Computed values

Ga2AlAs2Sb (No. 6), point defect V_{Al}⁰ (next to 3 As and 1 Sb), 24-atom cell by r2SCAN => computed largest spacing between adjacent energy levels near the Fermi level 0.562 eV, computed HOMO-LUMO energy gap ΔEHL 0.000 eV
ordered ZnSi0.25Ge0.75O3 (No. 2) by PBEsol => theoretical density 6.387 g/cm3, mean nearest-neighbour (NN) spacing 1.884 Å, lattice parameter a 4.963 Å, b-axis lattice constant 5.042 Å, c-axis length 7.268 Å, mean nearest-neighbour (NN) distance of germanium for a coordination number of 6 1.910 Å
β-ZnC2O4, point defect Hg_{Zn}, 1 in 6 by r2SCAN+D3(BJ) => energy of substitution 2.96 eV
Ni2Cu2Al3 (No. 160) by r2SCAN+rVV10 (remark: doubtful: it includes the strain energy of another functional's geometry) => E_form -0.09 eV/atom
MoCo3 (No. 59) by PBEsol => E_form -0.08 eV/atom [experimental value: MoCo3 (P63/mmc): formation enthalpy = -21.2 kJ/mol (298 K, solid-electrolyte emf data)]
IrF4 (No. 43) by r2SCAN => E_form -1.58 eV/atom
ZnN6 (No. 1), point defect Ni_{Zn}, 1 in 4 by r2SCAN => lattice parameter a 5.876 Å, b-axis lattice constant 5.915 Å, c-axis length 7.177 Å, volume change per atom -4.573 %
SrCaZr2O6 (Pmn21) by rigid-ion Morse (force field) => average volume per atom 13.5 Å3/atom